Calculated properties

AlGaN2 (space group Cm), -2% biaxial strain in the (100) plane
functional: DFT (PBEsol)
longest distance from N to its first shell of neighbours: 1.948 Å
strain normal to the (100) plane: 1.528 %

TiF2Br2 (space group Cmmm), -2% biaxial strain in the (010) plane
functional: DFT (LDA)
volume: 22.0 Å³/atom

ScGe (space group Cmcm), -1% biaxial strain in the (100) plane
functional: DFT (PBE)
density of states within about 0.2 eV of the Fermi level: 0.493 states/eV per atom
mean Fermi velocity: 4.459 10⁵ m/s

LaMg7 (space group P4/mmm), -2% biaxial strain in the (001) plane
functional: PBE+D4
volume: 24.8 Å³/atom

NbSiC2 (space group P3m1), -0.75% uniaxial strain along [1-100]
functional: DFT (PBEsol)
lattice constant a: 3.171 Å
lattice constant c: 16.53 Å
density: 4.995 g/cm³
mean distance to the nearest neighbour: 1.952 Å
shortest distance from Nb to its first shell of neighbours: 2.036 Å
longest distance from Nb to its first shell of neighbours: 2.160 Å

FeSi-type CoSi
functional: DFT (PBEsol)
shear modulus (Hill average): 126.6 GPa
Young's modulus (Hill average): 323.4 GPa
elastic constant C11: 405.6 GPa
elastic constant C12: 160.4 GPa
elastic constant C44: 129.3 GPa
Poisson's ratio (Hill average): 0.277
observed: C11 345.3 GPa (single crystal, 300 K), C12 131.3 GPa (single crystal, 300 K), C44 118.5 GPa (single crystal, 6.5 K, sound velocities)

ZnMnS2 (space group Cm), +2% biaxial strain in the (010) plane, other dimensions held
functional: DFT (PBEsol)
mean distance to the nearest neighbour: 2.338 Å
shortest distance from Zn to its first shell of neighbours: 2.346 Å
longest distance from Zn to its first shell of neighbours: 2.364 Å

HfTaO4 (space group I41/a)
functional: DFT (PBE)
theoretical band gap: 0.00 eV

LiAs (space group P63/mmc)
functional: PET-OMAD-S (machine-learned potential)
lowest optical phonon at the zone centre (negative if imaginary): -94.80 cm⁻¹

B2 RuV (space group Pm-3m), -1% biaxial strain in the (001) plane
functional: DFT (LDA)
remark: doubtful; without LO-TO splitting
highest zone-center phonon frequency: 102 cm-1

GeI2, atomically thin sheet
functional: HSE06@PBE
electron affinity: 3.31 eV

Bi2Te2Se, atomically thin sheet, -1% biaxial strain in its plane
functional: HSE06@PBE
ionization energy: 5.51 eV

TiS2, atomically thin sheet
functional: WC
work function: 5.74 eV

In8Se7S (space group P3m1)
functional: MACE-MPA-0+D3(BJ) (machine-learned potential)
remark: without LO-TO splitting
highest zone-center phonon frequency: 261 cm-1

Nb2CN (space group C2/m)
functional: DFT (r2SCAN)
density of states within about 0.4 eV of the Fermi level: 0.340 states/eV per atom

cubic TiBaO3 (space group Pm-3m), +3% biaxial strain in the (110) plane, other dimensions held
functional: GW (G0W0 from PBE)
theoretical band gap: 2.71 eV
observed: unstrained TiBaO3 (Pm-3m): band gap 3.41 eV (thermal gap from high-temperature equilibrium conductivity (above 600 C), conductivity minimum vs PO2)

Zr3Hf2N5 (space group R-3m), -1.2% uniaxial strain along [1-100]
functional: DFT (PBEsol)
theoretical band gap: 0.00 eV

ZrNiSi2 (space group Pmn21), -0.5% biaxial strain in the (010) plane
functional: DFT (PBEsol)
lattice constant a: 3.826 Å
lattice constant b: 5.667 Å
lattice constant c: 5.154 Å
density: 6.125 g/cm³
mean distance to the nearest neighbour: 2.437 Å
shortest distance from Ni to its first shell of neighbours: 2.340 Å

VCoLa2O6 (space group P4/mmm)
functional: PET-OMat-S (machine-learned potential)
remark: without LO-TO splitting
highest zone-center phonon frequency: 660 cm-1

PdSe (space group P42/m), +1.5% biaxial strain in the (001) plane
functional: DFT (PBE)
strain normal to the (001) plane: -1.478 %

GeSi2O6 (space group C222), +2.25% biaxial strain in the (001) plane
functional: DFT (PBE)
lattice constant a: 5.278 Å
lattice constant b: 9.301 Å
lattice constant c: 5.532 Å
density: 2.749 g/cm³
mean distance to the nearest neighbour: 1.642 Å
shortest distance from Ge to its first shell of neighbours: 1.750 Å

MoZrN2 (space group P-3m1)
functional: LDA (VWN)
density of states within about 0.2 eV of the Fermi level: 0.327 states/eV per atom

IrCoMo (space group Imma)
functional: DFT (PBEsol)
density of states within about 0.2 eV of the Fermi level: 1.315 states/eV per atom
spin polarisation near the Fermi level: -32.52 %
largest spin moment on one atom: 0.915 μB

BiPtSb (space group R3), -1.5% biaxial strain in the (0001) plane
functional: DFT (r2SCAN)
density of states within about 0.4 eV of the Fermi level: 0.229 states/eV per atom
energy relative to the unstrained cell: 5.326 meV/atom
mean in-plane stress, positive in tension: -2.501 GPa

W2Ta2STe7 (space group Cm)
functional: DFT (r2SCAN)
remark: doubtful: it includes the strain energy of another functional's geometry
formation energy: -0.30 eV/atom

Al7GaP8 (space group Pm), +1% uniaxial strain along [010]
functional: DFT (LDA)
hole mass (harmonic mean over directions): 0.406 m_e

CoCaB3O7 (space group Cmme)
functional: PBE+U
largest spin moment on one atom: 0.000 μB

Al3Zr4C6 (space group P63/mmc), -1% uniaxial strain along [11-20]
functional: PET-OMat-S (machine-learned potential)
energy relative to the unstrained cell: 1.359 meV/atom
uniaxial stress, positive in tension: -3.549 GPa

MnFeCo (space group I4mm), +1% uniaxial strain along [100]
functional: DFT (PBE)
density of states within about 0.2 eV of the Fermi level: 1.152 states/eV per atom
mean Fermi velocity: 2.779 10⁵ m/s
spin polarisation near the Fermi level: 37.03 %
largest spin moment on one atom: 2.370 μB

Al4CuCdO8 (space group F-43m), +2% biaxial strain in the (001) plane, other dimensions held
functional: vdW-DF
net magnetic moment: 0.07 μB/atom

CuAu-type GaInP2, +1% biaxial strain in the (001) plane
functional: DFT (PBE)
lattice constant a: 4.082 Å
lattice constant c: 5.708 Å
density: 4.302 g/cm³
mean distance to the nearest neighbour: 2.459 Å
shortest distance from P to its first shell of neighbours: 2.425 Å
longest distance from P to its first shell of neighbours: 2.560 Å

Co2RuSi6 (space group P-3m1)
functional: MACE-MPA-0 (machine-learned potential)
bulk modulus: 173 GPa